Task: estimate the PBE result for trigonal SnCe2O6 [P-3m1, no. 164].
Answer: electron effective mass 2.34 m_e

Q: What does r²SCAN give for tetragonal MoBaS4 [I41/a, no. 88] (-3% uniaxial deformation along [001])?
A: The average transverse strain is 1.069 %.

Q: What does PBE give for luzonite Ga3AlAs4 [P-43m] (at 6 GPa)?
A: The computed Eg is 1.03 eV.
Experimentally, Ga0.75Al0.25As (alloy, F-43m) has a band gap of 1.81 eV (film, 300 K, direct, reflectivity).

Task: estimate the PET-MAD-S 1.6 (machine-learned potential) result for NaAlSSe [R3m] (on the lattice of AgAlSSe).
Answer: wavenumber of the lowest-lying optical phonon at the Brillouin zone centre (negative if imaginary) 48.88 1/cm

Q: What does PBE give for NaZnHCl2 [Pmmm] (at 10 GPa)?
A: The reciprocal of the direction-averaged inverse hole effective mass is 1.020 m_e.

Q: What does PBE give for Mn2GaAl2Ge [P4mm] (-0.8% biaxial strain in the (001) plane)?
A: The density of states within about 0.2 eV of the Fermi energy is 0.289 states/eV per atom, the spin polarization P close to the Fermi level is -4.64 %, the largest local spin magnetic moment μ_spin is 2.005 μB, the strain-induced change in total energy is 1.465 meV per atom and the average in-plane normal stress (+ tensile, − compressive) is -1.967 GPa.

Q: What does GFN1-xTB (tight binding) give for rock-salt InN [Fm-3m] (remark: without LO-TO splitting)?
A: The highest phonon wavenumber at q = 0 (without LO–TO splitting) is 256 1/cm.
Experiment gives InN (F-43m) a highest zone-centre phonon of 457 cm⁻¹ (film, Raman scattering).

Q: What does PET-MAD-S 1.6+D3(BJ) (machine-learned potential) give for baddeleyite-type HfO2 (ε_biax = +0.75% in the (001) plane)?
A: The strain-induced change in total energy is 1.643 meV per atom and the average in-plane normal stress (+ tensile, − compressive) is 3.102 GPa.

Task: estimate the PBE result for rhombohedral AlYO3 [R32, no. 155] (ε_biax = +1% in the (0001) plane).
Answer: computed lowest direct band-gap energy E_dir 4.026 eV

Task: estimate the HSE06@PBE result for trigonal Cd2MgTe3 [P3m1, no. 156] (-1.2% uniaxial deformation along [11-20]).
Answer: computed Eg 1.77 eV

Task: estimate the rSCAN result for NaCl-type LuS (ε_biax = -3% in the (110) plane).
Answer: strain-induced change in total energy 22.61 meV per atom and average in-plane normal stress (+ tensile, − compressive) -6.618 GPa

Q: What does PBEsol0 give for Sr3ZrHf2O9 [P4/mmm]?
A: The computed lowest direct band-gap energy E_dir is 6.096 eV.

Q: What does optB88-vdW give for trigonal ordered In0.25Ga0.75Te [P3m1, no. 156] (same cell size and shape as InGa3Se4) (remark: doubtful: so small a gap may close between the k-points)?
A: The computed Eg is 0.07 eV.

Q: What does PBE give for trigonal TiSiC2 [P3m1, no. 156] (same cell size and shape as ZrSiC2) (remark: without LO-TO splitting)?
A: The highest phonon wavenumber at q = 0 (without LO–TO splitting) is 671 1/cm.

Q: What does PET-OMat-S (machine-learned potential) give for hexagonal SnRu3YSi [P-6m2, no. 187] (ε_biax = +1.2% in the (0001) plane)?
A: The strain-induced change in total energy is 3.256 meV per atom and the average in-plane normal stress (+ tensile, − compressive) is 2.378 GPa.

Task: estimate the rigid-ion Morse (force field) result for SnGeO4 [P21/c].
Answer: wavenumber of the lowest-lying optical phonon at the Brillouin zone centre (negative if imaginary) 84.59 1/cm

Q: What does PBEsol+D3(BJ) give for cubic LiNaSiH6 [F-43m, no. 216] (+1% strain along [111], no Poisson relaxation)?
A: The wavenumber of the lowest-lying optical phonon at the Brillouin zone centre (negative if imaginary) is -194.1 1/cm.

Task: estimate the GFN1-xTB (tight binding) result for B5N2As3 [Imm2] (remark: doubtful).
Answer: electron effective mass 0.42 m_e

Task: estimate the PBE+D3(BJ) result for tetragonal ordered Al0.75In0.25 [I4/mmm, no. 139].
Answer: wavenumber of the lowest-lying optical phonon at the Brillouin zone centre (negative if imaginary) 127.8 1/cm

Task: estimate the GW (G0W0@PBEsol) result for rhombohedral ZrTiMg2O6 [R3, no. 146].
Answer: computed lowest direct band-gap energy E_dir 6.072 eV

Q: What does PBE+D3(BJ) give for wurtzite ZnSe?
A: The bulk modulus B0 is 63 GPa.
When ZnSe (F-43m) is measured, the bulk modulus is 62.4 GPa.

Task: estimate the MEAM (force field) result for tetragonal Cu2Co [I4/mmm, no. 139] (ε_biax = +1% in the (110) plane).
Answer: strain-induced change in total energy 1.462 meV per atom and average in-plane normal stress (+ tensile, − compressive) 1.916 GPa

Q: What does r²SCAN give for rock-salt VH [Fm-3m]?
A: The mean atomic volume is 7.6 Å³ per atom.

Q: What does PBEsol give for monoclinic SnPdAuAg [Pm, no. 6]?
A: The mean atomic volume is 17.3 Å³ per atom.

Task: estimate the PBE+U result for NaLaCrO4 [P4/nmm].
Answer: formation energy -2.68 eV/atom

Task: estimate the PBE result for orthorhombic VZrSi2 [Pmc21, no. 26] (same cell size and shape as ZrTiSi2).
Answer: density of states within about 0.2 eV of the Fermi energy 0.726 states/eV per atom

Q: What does LDA give for hexagonal K3Sb?
A: The computed lowest direct band-gap energy E_dir is 0.374 eV.
As measured, K3Sb (P63/mmc) has a band gap of 1.1 eV (hexagonal, Na3As type, n-type).

Task: estimate the PBE result for monoclinic Ni2Pd2SiGe3 [Pm, no. 6] (ε_biax = -1% in the (001) plane).
Answer: mean atomic volume 14.7 Å³ per atom

Task: estimate the PBE+D3(BJ) result for trigonal Zr4SSe6Te [P3m1, no. 156] (biaxially strained by +1% in the (0001) plane, cell otherwise fixed).
Answer: mean nearest-neighbour distance 2.687 Å, distance from sulfur to the closest atom in its first coordination shell 2.568 Å and longest S–X distance (X = first-shell neighbor) 2.568 Å

Q: What does optB88-vdW give for cubic double perovskite TaScPb2O6?
A: The electron effective mass is 0.28 m_e.

Task: estimate the HSE06 result for orthorhombic Ti2SnPb3O9 [Pmm2, no. 25].
Answer: computed lowest direct band-gap energy E_dir 3.237 eV

Q: What does PBEsol give for α-quartz BeF2 [P3121] (+1.5% biaxial strain in the (0001) plane)?
A: The unit cell dimension a is 4.815 Å, the cell parameter along the c axis is 5.185 Å, the mass density is 2.249 g/cm3, the mean nearest-neighbour distance is 1.554 Å, the distance from beryllium to the closest atom in its first coordination shell is 1.554 Å and the longest Be–X distance (X = first-shell neighbor) is 1.557 Å.
As measured, unstrained BeF2 (amorphous) has a density of 1.986 g/cm³ (298 K). As measured, unstrained BeF2 (quartz type, P3121) has a = 4.75, c = 5.188 Å.